{"formula": "PdRuGeSi", "sg": "P2_1", "xc": "LDA", "density of states within about 0.2 eV of the Fermi level [states/eV per atom]": 0.158}
{"formula": "Be2MnCo", "sg": "Fm-3m", "case": "Al substituting for Co, 1 in 8", "xc": "PBEsol", "substitution energy [eV]": 0.6}
{"formula": "NiAs-type nickel bismuthide", "case": "(10-10) slab, 7.1 Å film", "xc": "PBEsol", "surface energy [J/m2]": 0.9}
{"formula": "SnC (tin carbide)", "sg": "P6_3mc", "case": "neutral tin on the carbon site (SnC) (site 1 of 3), 48-atom cell, Sn-rich", "xc": "PBEsol", "formation energy [eV]": 4.6}
{"formula": "cubic potassium hexafluorosilicate", "case": "(110) slab, 11.4 Å film", "measured": "bulk K2SiF6 (Fm-3m): optical gap = 9.6 eV (powder, 7.3 K, exciton peak in synchrotron VUV luminescence excitation spectrum)", "xc": "PBEsol", "theoretical smallest direct gap [eV]": 6.966}
{"formula": "Sn3SiGe2N8", "sg": "Pm", "xc": "MACE-MPA-0+D3(BJ) (machine-learned potential)", "volume [Å³/atom]": 14}
{"formula": "ZrTiSi2", "sg": "Pmn21", "case": "(100) surface, 7.5 Å film", "xc": "PBE", "density of states within about 0.2 eV of the Fermi level [states/eV per atom]": 0.602}
{"formula": "2H-tin disulfide", "sg": "P-3m1", "case": "two-dimensional (2D) nanosheet, 1 layer", "measured": "SnS2 (P-3m1): electron affinity = 4.2 eV", "xc": "vdW-DF-cx", "electron affinity [eV]": 5.3}
{"formula": "LuOF (lutetium oxyfluoride)", "sg": "R-3m", "case": "(0001) slab, 6.2 Å film", "xc": "PBEsol+D3(BJ)", "surface energy [J/m2]": 1.5}
{"formula": "HgZnTe2 (mercury zinc telluride)", "sg": "R3m", "case": "(11-20) slab, 8.9 Å film", "xc": "r²SCAN", "surface energy [J/m2]": 0.2}
{"formula": "Ge (germanium)", "case": "neutral single vacancy (VGe), 32-atom cell, from the pure elements", "measured": "Ge (diamond cubic, Fd-3m): vacancy formation energy = 2 eV (approximate, charged vacancies, quenching)", "xc": "r²SCAN+rVV10", "remark": "doubtful", "formation energy [eV]": 3.1}
{"formula": "Al4As3Sb", "sg": "Pmm2", "case": "selenium dopant on an antimony site (SeSb), 1 in 4", "xc": "PBE+D3(BJ)", "remark": "doubtful: it includes the strain energy of another functional's geometry", "substitution energy [eV]": -0.3}
{"formula": "C40 NbSi2", "sg": "P6422", "measured": "formation enthalpy = -138.2 kJ/mol", "xc": "LDA", "remark": "doubtful: it includes the strain energy of another functional's geometry", "formation energy [eV/atom]": -0.6}
{"formula": "Zn3SSeTe", "sg": "Cm", "xc": "PET-MAD-S 1.6+D3(BJ) (machine-learned potential)", "lowest optical phonon at the zone centre (negative if imaginary) [cm⁻¹]": 65.21}
{"formula": "Hf2ZrS6 (hafnium zirconium sulfide)", "sg": "P-31m", "case": "two-dimensional (2D) nanosheet, 1 layer", "xc": "HSE06@PBE", "electron affinity [eV]": 4.8}
{"formula": "hexagonal Laves phase Al2Hf", "case": "neutral hafnium-site vacancy (VHf), 36-atom cell", "xc": "LAK", "density of states within about 0.4 eV of the Fermi level [states/eV per atom]": 0.314}